Simulation summary

[LAK] HfRu3 in Pm-3m, no. 221: atomic volume = 15.7 Å³/atom
[PET-OMAD-S (machine-learned potential)] InAl2P2As in I-4m2, no. 119: atomic volume = 22.8 Å³/atom
[MACE-MPA-0 (machine-learned potential)] NbRh in P6_3/mmc, no. 194: atomic volume = 18.2 Å³/atom; vs observed: NbRh (P4/mmm): volume = 15.38 Å³/atom (diffraction)
[r2SCAN] RbN3 in P4/mmm, +3% biaxial strain in the (100) plane: atomic volume = 20.3 Å³/atom
[PBEsol] La2O2Te in I4/mmm, +1.5% biaxial strain in the (001) plane: atomic volume = 22.0 Å³/atom; vs observed: unstrained La2O2Te (I4/mmm): volume = 22.26 Å³/atom (diffraction)
[MEAM (force field)] L12 CuPt3 in Pm-3m, no. 221: atomic volume = 14.4 Å³/atom
[PBEsol] PbTiO3 in P4mm, no. 99, +0.75% biaxial strain parallel to (001): atomic volume = 12.5 Å³/atom; vs observed: unstrained PbTiO3 (P4mm): volume = 12.62 Å³/atom (298 K, diffraction)
[SCAN] cubic BAs: atomic volume = 13.6 Å³/atom; vs observed: volume = 13.63 Å³/atom (diffraction)
[LDA] AlBPSb in P3m1, no. 156: atomic volume = 18.9 Å³/atom
[revPBE+D3(BJ)] cubic ZnTe, -1.2% biaxial strain parallel to (001): atomic volume = 27.5 Å³/atom; vs observed: unstrained ZnTe (F-43m): volume = 28.22 Å³/atom (diffraction)
[r2SCAN] C in Fd-3m, no. 227, -1.6% biaxial strain parallel to (001): atomic volume = 5.5 Å³/atom; vs observed: unstrained C (Fd-3m): volume = 5.67 Å³/atom (313 K, diffraction)
[PET-OMAD-S (machine-learned potential)] CaCrS4 in I4_1/amd, no. 141: atomic volume = 23.6 Å³/atom
[GFN1-xTB (tight binding)] Ge5Si in P3m1, no. 156: atomic volume = 23.9 Å³/atom
[CHGNet 0.3.0 (machine-learned potential)] 2H-Ag: atomic volume = 18.0 Å³/atom; vs observed: volume = 17.81 Å³/atom (diffraction)
[PBE] AgPd3 in Pm-3m, no. 221: atomic volume = 15.9 Å³/atom
[PBEsol] antiperovskite La3InN in Pm-3m: atomic volume = 26.0 Å³/atom; vs observed: volume = 26.96 Å³/atom (diffraction)